Calculated properties

1. MgGa2PbN4 in Pmm2, orthorhombic: PET-MAD-S 1.6 (machine-learned potential) bulk modulus 141 GPa
2. fergusonite lanthanum niobate in C2/c, monoclinic, ε_biax = +1.2% in the (001) plane: DFT (PBEsol) volume 13.8 Å³ per atom [lab value: unstrained LaNbO4 (C2/c): volume = 13.85 Å³/atom (diffraction)]
3. CaZn3O4 in Pm-3m, cubic: DFT (PBEsol) (remark: doubtful) mean electronic relative permittivity 5.703, long-wavelength refractive index (mean over directions) 2.388
4. InGa2AsSb2 in P3m1, trigonal, (0001)-plane biaxial strain: -3.6%, cell clamped out of plane: r2SCAN meta-GGA calculated band gap 0.00 eV
5. ScTaN2 in P63/mmc, hexagonal: r2SCAN meta-GGA volume 10.7 Å³ per atom
6. yttrium sulfide in C2/c, monoclinic: r2SCAN meta-GGA (remark: without LO-TO splitting) highest zone-center phonon frequency 322 cm⁻¹
7. B8 barium oxide: r2SCAN meta-GGA volume 20.5 Å³ per atom
8. BaSrCaRuO6 in I-4, tetragonal: r2SCAN meta-GGA net magnetic moment 0.20 μB per atom
9. WMo3S6Te2 in P3m1, trigonal: rev-vdW-DF2 calculated band gap 0.33 eV
10. Hf2Pd in I4/mmm, tetragonal: LAK volume 20.2 Å³ per atom [lab value: volume = 19.48 Å³/atom (diffraction)]
11. Zn2Pt5Cu in I4/mmm, tetragonal: PET-OMAD-S (machine-learned potential) elastic constant C44 101.0 GPa, Poisson's ratio (Hill average) 0.363, longitudinal speed of sound in a polycrystal 4.133 km/s, transverse speed of sound in a polycrystal 1.916 km/s, elastic Debye temperature 265.8 K
12. Ta5Nb3Pt2 in Amm2, orthorhombic: DFT (PBEsol) density of states within about 0.4 eV of the Fermi level 1.016 states/eV per atom, shear modulus (Hill average) 56.06 GPa, Young's modulus (Hill average) 154.7 GPa, highest zone-centre vibration of the computed cell 219.7 cm⁻¹, energy of mixing from Nb4Pt and Ta4Pt in the Fmmm structure 2.284 meV/atom, Poisson's ratio (Hill average) 0.380
13. Li2HgSiSe2Te2 in Fmm2, orthorhombic, shear strain of +3.6% between the [010] and [100] directions: PET-MAD-S 1.6 (machine-learned potential) (remark: without LO-TO splitting) highest zone-center phonon frequency 399 cm⁻¹
14. hafnium lead carbide in P63/mmc, hexagonal: HSE06 hybrid DFT density of states within about 0.2 eV of the Fermi level 0.319 states/eV per atom
15. CaAg3Ga2 in Cmmm, -2% biaxial strain in the (001) plane: MACE-MPA-0 (machine-learned potential) lowest optical phonon at the zone centre (negative if imaginary) 22.45 cm⁻¹
16. MgC2 in C2/m: DD-r2SCANH calculated band gap 4.57 eV
17. MgYSn2 in P4/mmm, tetragonal: optB88-vdW formation energy -0.42 eV per atom
18. Cu3Zn2Sb in P-3m1: HSE06 hybrid DFT volume 15.3 Å³ per atom
19. HfTiMoNi in F-43m, cubic: r2SCAN meta-GGA density 10.11 g/cm³, mean distance to the nearest neighbour 2.729 Å, lattice constant a 6.302 Å, mean distance from the Ni site to its 8 nearest neighbours 2.729 Å
20. HfSnSe2Te2 in Pm, monoclinic: BEEF-vdW formation energy -0.61 eV per atom
21. HgGa7 in Fm-3m, cubic: DFT (PBEsol) density 7.740 g/cm³, mean distance to the nearest neighbour 2.967 Å, lattice constant a 8.392 Å, mean distance from the Hg site to its 12 nearest neighbours 2.967 Å
22. GaAlNP in P3m1, trigonal: HSE06 hybrid DFT calculated band gap 0.00 eV
23. NbS2Cl2 in C2/m: r2SCAN+rVV10 (remark: doubtful: it includes the strain energy of another functional's geometry) formation energy -1.32 eV per atom
24. W4SiC3 in Fmm2, orthorhombic: AM05 (remark: doubtful: it includes the strain energy of another functional's geometry) formation energy 0.11 eV per atom
25. CaLa2Cu in R-3m, rhombohedral: BLYP (remark: doubtful: it includes the strain energy of another functional's geometry) formation energy 0.03 eV per atom
26. Ga7As4Sb3 in R3m, at 4 GPa: MACE-MPA-0 (machine-learned potential) (remark: without LO-TO splitting) highest zone-center phonon frequency 260 cm⁻¹
27. 2H-tungsten diselenide, +3% uniaxial strain parallel to [11-20]: HSEsol calculated band gap 1.41 eV [lab value: unstrained WSe2 (2H, P63/mmc): band gap = 1.3 eV (time-resolved ARPES)]
28. ScTaTiFe3 in I4/mmm, tetragonal: PET-OMat-S (machine-learned potential) transverse speed of sound in a polycrystal 3.132 km/s, elastic Debye temperature 430.6 K
29. Y2CoZnC in P4/mmm, tetragonal: HSE06 hybrid DFT formation energy -0.27 eV per atom
30. MgTl2SeSTe2 in P1, triclinic: DFT-LDA mean electron effective mass 0.07 electron masses
31. silica in C2, monoclinic, (010)-plane biaxial strain: -2.4%, cell clamped out of plane: Tersoff (force field) (remark: without LO-TO splitting) highest zone-center phonon frequency 1282 cm⁻¹ [lab value: unstrained SiO2 (rutile (stishovite), P42/mnm): highest zone-centre phonon = 967 cm⁻¹ (Raman scattering)]
32. CaMg2Cd3 in P4/mmm: r2SCAN meta-GGA density 5.118 g/cm³, mean distance to the nearest neighbour 3.058 Å, lattice constant a 3.550 Å, lattice constant c 10.96 Å, mean distance from the Cd site to its first shell of neighbours 3.266 Å